First-principles data

At the DFT-r2SCAN level, MgCdSSe (P3m1) shows a length of lattice vector a of 4.188 angstrom, a lattice parameter c of 20.39 angstrom, a density of 3.985 g/cm³, an average distance from each atom to its closest neighbor of 2.549 angstrom, a shortest Cd nearest-neighbour distance of 2.546 angstrom and a maximum first-shell bond length around cadmium of 2.618 angstrom.

According to DFT-r2SCAN, NiCu (C2/m) has a length of lattice vector a of 4.293 angstrom, a b-axis length of 2.477 angstrom, a lattice parameter c of 4.324 angstrom, a density of 9.361 g/cm³, an average distance from each atom to its closest neighbor of 2.477 angstrom and an avg. distance from Cu to its 12 NNs of 2.484 angstrom.

According to DFT-r2SCAN, TaNbPt2Pd8 (C2/m) (+1.5% [100] uniaxial strain) has a length of lattice vector a of 7.988 angstrom, a b-axis length of 7.906 angstrom, a lattice parameter c of 6.158 angstrom, a density of 13.68 g/cm³, an average distance from each atom to its closest neighbor of 2.733 angstrom and a shortest Pt nearest-neighbour distance of 2.721 angstrom.

At the DFT-r2SCAN level, Cd2MgHg2ZnS6 (Cm) ((001) in-plane biaxial strain of -3%) shows a length of lattice vector a of 14.68 angstrom, a b-axis length of 3.956 angstrom, a lattice parameter c of 10.02 angstrom, a density of 5.362 g/cm³, an average distance from each atom to its closest neighbor of 2.437 angstrom and a shortest Hg nearest-neighbour distance of 2.512 angstrom.

At the DFT-HSE06 level, Zn6S3Se2Te (P3m1) ((0001) in-plane biaxial strain of -0.75%) shows a length of lattice vector a of 3.954 angstrom, a lattice parameter c of 19.69 angstrom, a density of 4.820 g/cm³, an average distance from each atom to its closest neighbor of 2.400 angstrom, a shortest Zn nearest-neighbour distance of 2.351 angstrom and a maximum first-shell bond length around zinc of 2.654 angstrom.

According to r²SCAN+rVV10, SrGe2P2 (C2/m) has a length of lattice vector a of 6.712 angstrom, a b-axis length of 3.880 angstrom, a lattice parameter c of 8.677 angstrom, a density of 4.485 g/cm³, an average distance from each atom to its closest neighbor of 2.617 angstrom and an avg. distance from Sr to its 6 NNs of 3.027 angstrom.

At the DFT-r2SCAN level, NaScIn2Cl6 (R3) shows a length of lattice vector a of 7.336 angstrom, a lattice parameter c of 17.64 angstrom, a density of 3.092 g/cm³ and an average distance from each atom to its closest neighbor of 2.656 angstrom.

According to DFT-r2SCAN, Ba2GaNbO6 (Fm-3m) (+3% biaxial strain in the (111) plane) has a length of lattice vector a of 8.187 angstrom, a density of 6.465 g/cm³, an average distance from each atom to its closest neighbor of 2.193 angstrom, a shortest Nb nearest-neighbour distance of 2.023 angstrom, a maximum first-shell bond length around niobium of 2.023 angstrom and a strain component in the direction normal to (111) of -1.506 %.

At the DFT-r2SCAN level, Ru2NiCu (R-3m) shows a length of lattice vector a of 2.610 angstrom, a lattice parameter c of 25.35 angstrom, a density of 10.81 g/cm³ and an average distance from each atom to its closest neighbor of 2.561 angstrom.

Measurements on MgO2 (Pa-3) find a density of 3.3 g/cm³. Measurements on MgO2 (Pa-3) find a = 4.839 Å (nanostructure, powder XRD matched to a JCPDF card). At the DFT-r2SCAN level, MgO2 (Pa-3) shows a length of lattice vector a of 4.826 angstrom, a density of 3.327 g/cm³ and an average distance from each atom to its closest neighbor of 1.689 angstrom.

At the DFT-r2SCAN level, GaBP2 (R3m) ((0001) in-plane biaxial strain of +2%) shows a length of lattice vector a of 3.598 angstrom, a lattice parameter c of 17.50 angstrom, a density of 3.618 g/cm³, an average distance from each atom to its closest neighbor of 2.090 angstrom, a shortest B nearest-neighbour distance of 1.960 angstrom and a maximum first-shell bond length around boron of 2.166 angstrom.

At the DFT-r2SCAN level, CsVOBrCl3 (P1) shows a length of lattice vector a of 5.423 angstrom, a b-axis length of 6.295 angstrom, a lattice parameter c of 7.042 angstrom, a density of 3.148 g/cm³ and an average distance from each atom to its closest neighbor of 2.271 angstrom.

At the DFT-r2SCAN level, Ta2TiSi3C6 (P3m1) shows a length of lattice vector a of 3.209 angstrom, a lattice parameter c of 16.23 angstrom, a density of 6.494 g/cm³, an average distance from each atom to its closest neighbor of 1.956 angstrom, a shortest Si nearest-neighbour distance of 1.920 angstrom and a maximum first-shell bond length around silicon of 1.949 angstrom.

At the r²SCAN+rVV10 level, SnSiTe3 (P-31m) shows a length of lattice vector a of 7.105 angstrom, a lattice parameter c of 7.188 angstrom, a density of 5.597 g/cm³, an average distance from each atom to its closest neighbor of 2.589 angstrom and an avg. distance from Sn to its 6 NNs of 3.077 angstrom.

As measured, CaMoO4 (I41/a) has a = 5.226, c = 11.43 Å (scheelite, 298 K, X-ray diffraction) and a density of 4.35 g/cm³ (tetragonal, 298 K). According to DFT-r2SCAN, scheelite-type CaMoO4 (I41/a) has a length of lattice vector a of 5.226 angstrom, a lattice parameter c of 11.38 angstrom, a density of 4.274 g/cm³, an average distance from each atom to its closest neighbor of 1.888 angstrom, a shortest O nearest-neighbour distance of 1.776 angstrom and a maximum first-shell bond length around oxygen of 1.776 angstrom.

Experiment gives CaMgAsO4F (C2/c) a = 6.683, b = 8.95 Å (X-ray diffraction, on the paper's own axes) and a density of 3.77 g/cm³ (tilasite, single crystal). At the DFT-r2SCAN level, tilasite (CaMgAsO4F) shows a length of lattice vector a of 6.698 angstrom, a b-axis length of 8.944 angstrom, a lattice parameter c of 7.065 angstrom, a density of 3.801 g/cm³, an average distance from each atom to its closest neighbor of 1.815 angstrom and a conventional unit cell angle β of 113.4 degrees.